Compound; Space group; Theory; Volume per atom [Å³/atom]; experiment
boron phosphide; R3m, No. 160; r2SCAN+rVV10; 11.6; BP (F-43m): volume = 11.77 Å³/atom (diffraction)